We ran PBEsol on ZrRh6Ga in P4/mmm and found that its volume per atom is 14.3 Å^3/atom. We ran HSE06 on Na10AsPO8Te2 in P-4m2, tetragonal and found that its volume per atom is 19.6 Å^3/atom. We ran HSE06 on Cd2ZnSeTe2 in Cm, monoclinic and found that its volume per atom is 30.9 Å^3/atom. When SnPb5Se8 in C2/m is calculated with r2SCAN+rVV10, the volume per atom is 29.1 Å^3/atom. We ran rev-vdW-DF2 on InGa3S4 in Cm, monoclinic and found that its volume per atom is 23.0 Å^3/atom. We ran MACE-MPA-0 (machine-learned potential) on MgZr3Pt2PdAl2 in Amm2 and found that its volume per atom is 18.3 Å^3/atom. When KAg3ZrSeS3 in R3m, rhombohedral is calculated with MACE-MPA-0+D3(BJ) (machine-learned potential), the volume per atom is 26.0 Å^3/atom. We ran HSE12s+SOC on Ca2PdPtAu2Al4 in Amm2, orthorhombic and found that its volume per atom is 19.6 Å^3/atom. We ran PBEsol on TiAu9 in C2/m, monoclinic and found that its volume per atom is 16.8 Å^3/atom. We ran SevenNet-l3i5+D3(BJ) (machine-learned potential) on Cd7HgO8 in Cmmm, orthorhombic and found that its volume per atom is 13.5 Å^3/atom. We ran r2SCAN on TiNb2Si2 in P4/mbm, tetragonal and found that its volume per atom is 15.5 Å^3/atom. We ran PBEsol on V2Pd in P4/nmm, tetragonal and found that its volume per atom is 13.5 Å^3/atom. We ran PBEsol on Si4CSn3 in Cm and found that its volume per atom is 20.1 Å^3/atom. Experimentally, Fe3Ge (P63/mmc) has a volume of 12.21 Å³/atom (diffraction). When D019 Fe3Ge is calculated with PBEsol, the volume per atom is 11.5 Å^3/atom. We ran r2SCAN on Pb5MgTe3Se3 in P4/mmm, tetragonal and found that its volume per atom is 31.2 Å^3/atom. When SrIrSi in P213 is calculated with r2SCAN+D3(BJ), the volume per atom is 22.3 Å^3/atom.